DFT results

formula, symmetry, system, theory, remark, result, experiment
Ca1 O2, "Pa3̄, cubic", -, DFT-HSE06, -, V/N 13.3 A^3/atom, -
N8 Sn1 Zr5, "F4̄3m, cubic", -, DFT-r2SCAN, -, ν_H 0.298; aggregate compressional wave velocity V_P 7.530 km/s; polycrystalline transverse sound velocity 4.040 km/s; Debye temperature (elastic) 562.9 K, -
CdSnP₂ chalcopyrite, -, +1% biaxial strain parallel to (100), DFT-PBEsol, -, V/N 25.3 A^3/atom, -
Cd1 Mg4 S3 Se2, "R3m, rhombohedral", -, DFT-HSE06, -, theoretical min. direct gap 2.914 eV, -
Nb7 Sn1, "I4/mmm, tetragonal", -, DFT-r2SCAN, -, V/N 18.5 A^3/atom, -
Cs1 K1 Se1 Te1, "P3m1, trigonal", with the lattice vectors of CsRbTeSe, rSCAN, -, average electron effective mass 0.34 m₀, -
Ag3 Au1 Hg2 O8, "P1̄, triclinic", -, MACE-MPA-0 (machine-learned potential), -, arithmetic mean of the Voigt and Reuss shear moduli 27.77 GPa; Young's modulus (Voigt–Reuss–Hill average) 74.76 GPa; ν_H 0.346; aggregate compressional wave velocity V_P 3.602 km/s; polycrystalline transverse sound velocity 1.748 km/s; Debye temperature (elastic) 244.4 K, -
As4 B1 Ga4 Sb1, "R3m, rhombohedral", -, DFT-r2SCAN, -, calculated density 5.328 g/cm³; mean NN distance 2.397 Å; a-axis lattice constant 3.966 Å; cell parameter along the c axis 48.81 Å; average distance from the As site to its 4 nearest neighbors 2.428 Å, -
Cu5 Ru3 Ti8, "P4mm, tetragonal", -, DFT-HSE06, -, theoretical band gap 0.00 eV, -
Al2 Ba1 O6 Ti1, "P4/mmm, tetragonal", with the lattice vectors of BaAl₂HfO₆, GW (G0W0@r²SCAN), -, theoretical min. direct gap 1.611 eV, -
YAg, Cmcm, -, SevenNet-0 (machine-learned potential), -, V/N 24.8 A^3/atom, YAg (Pm-3m): volume 23.70 Å³/atom (diffraction)
NaCuMnSe2, Cm, +0.8% biaxial strain in the (001) plane, DFT-r2SCAN, -, magnetization M 0.00 Bohr magnetons per atom, -
LaCu2O4, I41/a, -, PBEsol+SOC, -, magnetization M 0.11 Bohr magnetons per atom, -
TiVMoGa4, I-4m2, -, PET-OMAD-S (machine-learned potential), -, arithmetic mean of the Voigt and Reuss shear moduli 84.86 GPa; Young's modulus (Voigt–Reuss–Hill average) 212.1 GPa; elastic modulus C11 237.6 GPa; elastic modulus C12 114.5 GPa; elastic modulus C13 78.97 GPa; elastic modulus C33 250.8 GPa, -
Ge3 Se1 Te2, "P3m1, trigonal", -, DFT-r2SCAN, -, directionally averaged hole effective mass (harmonic mean) 0.215 m₀, -
YZnIn, Imm2, -, PET-MAD-S 1.6 (machine-learned potential), -, arithmetic mean of the Voigt and Reuss shear moduli 49.76 GPa; Young's modulus (Voigt–Reuss–Hill average) 118.6 GPa; ν_H 0.192; aggregate compressional wave velocity V_P 4.453 km/s; polycrystalline transverse sound velocity 2.749 km/s; Debye temperature (elastic) 319.2 K, -
Hf1 Si1 Te1, "P4/nmm, tetragonal", -, PET-MAD-S 1.6 (machine-learned potential), -, elastic modulus C44 24.25 GPa; ν_H 0.156; aggregate compressional wave velocity V_P 3.281 km/s; polycrystalline transverse sound velocity 2.095 km/s; Debye temperature (elastic) 242.4 K, -
Hf1 Pt1 S6 V1, "P3̄1c, trigonal", -, PBEsol+DMFT, -, largest paramagnetic-state d-shell local moment at long times 1.137 Bohr magnetons; largest equal-time local magnetic moment of any d shell 1.952 Bohr magnetons; mass enhancement m*/m 2.066, -
Mn1 N2 Pd1, "I4̄2d, tetragonal", "-3.6% [100] uniaxial strain, lateral dimensions fixed", PET-MAD-S 1.6 (machine-learned potential), -, strain energy E_s 7.810 meV/atom; σ_uniaxial (tensile > 0) -7.432 GPa, -
Ti2BiAs, R-3m, -, r²SCAN+rVV10, -, E_f -0.59 eV per atom, -
MgTiIrAl, F-43m, -, DFT-PBEsol, -, V/N 14.9 A^3/atom, -
Cs1 F2 I1, "R3̄m, rhombohedral", -, PET-MAD-S 1.6 (machine-learned potential), without LO-TO splitting, maximum zone-center phonon frequency (no LO-TO splitting) 476 cm^-1, -
Co1 F2 Hg1, "R3̄m, rhombohedral", noncoplanar tetrahedral spin state, AM05, -, theoretical band gap 0.00 eV, -
BeCo2Si, P4/mmm, -, PET-OMat-S (machine-learned potential), without LO-TO splitting, maximum zone-center phonon frequency (no LO-TO splitting) 486 cm^-1, -